First-principles data

body-centered cubic Na | vdW-DF2 | computed band gap 0.0 eV; vs expt.: band gap 0 eV (bcc, a metal, no gap)
antifluorite K2Te | HSE06@PBE | computed band gap 2.9 eV
KTaSe3 (potassium tantalum selenide) in #221 | HSE | computed band gap 0.0 eV
CdCl2-type CdBr2 in #166, +1.2% equibiaxial strain in (0001) | rev-vdW-DF2 | computed band gap 2.5 eV; vs expt.: unstrained CdBr2 (R-3m): optical gap 4.96 eV (lowest exciton absorption band)